η-MgZn2 (P63/mmc) by PBE → lattice constant a 5.238 Å, lattice constant c 8.446 Å, density 5.133 g/cm³, mean distance to the nearest neighbour 2.726 Å, shortest distance from Zn to another atom 2.562 Å; vs measured: a = 5.22, c = 8.56 Å (MgZn2 type (C14)); MgZn2 (η', distorted Ni2In (B8_2) type, P21/m): density = 4.34 g/cm³ (density from lattice constants, precipitate in Al-Zn-Mg alloy, electron diffraction)
hexagonal WMoS2Se2 (P-6m2, hexagonal), ε_biax = +1% in the (0001) plane, all other strains zero by rev-vdW-DF2 → energy relative to the unstrained cell 3.039 meV/atom, mean in-plane stress, positive in tension 2.434 GPa
LaY4N5 (R-3m) by PBE → volume 15 Å³/atom
tetragonal LaCu2Sn2 (P4/nmm, tetragonal), +1.5% [001] uniaxial strain by r2SCAN → volume 22 Å³/atom; vs measured: unstrained LaCu2Sn2 (P4/nmm): volume = 20.94 Å³/atom (diffraction)
tetragonal Pb6SnSe7 (I4/mmm, tetragonal), -1% [001] uniaxial strain by MACE-MPA-0 (machine-learned potential) → volume 30 Å³/atom
tetragonal TaZr2N3 (I4/mmm, tetragonal) by revTPSS → computed band gap 0.0 eV
tetragonal NiW (P4/mmm, tetragonal), strained +1.2% in shear between [100] and [001] by SevenNet-l3i5 (machine-learned potential) → energy relative to the unstrained cell 0.893 meV/atom, shear stress 1.802 GPa
tetragonal Ba2ZrTiO6 (P4/mmm, tetragonal) by GW (G₀W₀@PBE) → computed band gap 3.1 eV; vs measured: Ba2ZrTiO6 (alloy, Pm-3m): band gap = 3.3 eV (diffuse reflectance)
tetragonal SnSi4Ge5 (I-4m2, tetragonal) by PET-MAD-S 1.6 (machine-learned potential) → elastic constant C44 51.06 GPa, Poisson's ratio (Hill average) 0.259, Vickers hardness (empirical estimate) 6.250 GPa, longitudinal speed of sound in a polycrystal 5.412 km/s, transverse speed of sound in a polycrystal 3.088 km/s, elastic Debye temperature 360.7 K
LaZn2Pt3 (Cmmm), +1.6% uniaxial strain along [010] by PBEsol → longest distance from Pt to its first shell of neighbours 3.415 Å, mean transverse strain -0.589 %
BiSbSe3, nanosheet, +1.2% in-plane biaxial strain by PBEsol (remark: doubtful) → hole mass (harmonic mean over directions) 0.875 m_e
vacancy-ordered double perovskite Cs2TiCl6, P = 6 GPa by PBEsol → mean electron effective mass 1.64 m_e
D022 ZrAl3 (I4/mmm, tetragonal) by PBE → lowest optical phonon at the zone centre (negative if imaginary) 126.6 cm⁻¹
BiTe (P-3m1) by rVV10 → volume 36 Å³/atom; vs measured: volume = 33.89 Å³/atom (diffraction)
orthorhombic PdPb4 (Ccce, orthorhombic), +1% [010] uniaxial strain by PBE (remark: doubtful) → density of states within about 0.2 eV of the Fermi level 0.507 states/eV per atom
AgCu2Sn (F-43m), at 8 GPa by PBEsol → lattice constant a 6.164 Å, density 10.03 g/cm³, mean distance to the nearest neighbour 2.669 Å, shortest distance from Sn to its first shell of neighbours 2.669 Å, longest distance from Sn to its first shell of neighbours 2.669 Å, change in volume -5.774 %